Simulation summary

| Crystal | Space group | Case | Functional | Remark | ΔH_f [eV per atom] | experimental value |
|---|---|---|---|---|---|---|
| Cu2SnS3 | Cc | - | DFT (PBE) | doubtful: it includes the strain energy of another functional's geometry | -0.3 | formation enthalpy -263.8 kJ/mol (powder, measured enthalpy of 2CuS + SnS reaction) |
| Li2PNO6 | R32, No. 155 | - | DFT (PBE) | - | -1.5 | - |
| HfTe2 (hafnium ditelluride) | P-3m1, No. 164 | - | r2SCAN meta-GGA | doubtful: it includes the strain energy of another functional's geometry | -1.0 | - |
| Ga2NP | P3m1, No. 156 | - | DFT (PBEsol) | - | -0.2 | - |
| Hf2TaNbTi4O16 | Imm2, No. 44 | - | DFT (PBEsol) | - | -3.1 | - |
| InGaS2 | R3m, No. 160 | freestanding sheet, 1 monolayer | PBE+D3(BJ) | - | -0.6 | - |
| NbSSe | P63mc, No. 186 | - | DFT-LDA | doubtful: it includes the strain energy of another functional's geometry | -1.1 | - |
| Ge4Se3S | R3m, No. 160 | - | DFT-LDA | doubtful: it includes the strain energy of another functional's geometry | -0.3 | - |
| Ta2NbSi6 | C222, No. 21 | - | DFT (PBEsol) | - | -0.6 | - |
| Zn2Sc3GaO8 | R-3m, No. 166 | - | DFT (PBEsol) | doubtful: it includes the strain energy of another functional's geometry | -2.7 | - |
| SnMoS2Se2 | Cm, No. 8 | - | PBE+D3(BJ) | - | -0.4 | - |
| IrCo4 | C2/m, No. 12 | - | DFT (PBE) | - | 0.1 | - |
| SiMoN2H4 | Amm2, No. 38 | freestanding sheet, 1 monolayer | rev-vdW-DF2 | - | 0.1 | - |
| CaCu5-type GdCo5 | - | - | DFT (PBEsol) | - | -0.1 | - |
| AuIn | P4/mmm, No. 123 | - | DFT (PBE) | - | -0.1 | AuIn (phase not stated): formation enthalpy -10.8 kcal/mol (298.15 K) |
| Na2S3 | Cmc21 | - | PET-OMat-S+D3(BJ) (machine-learned potential) | - | -0.8 | Na2S3 (phase not stated): formation enthalpy -103.4 kcal/mol, or -0.8968 eV/atom (298 K) |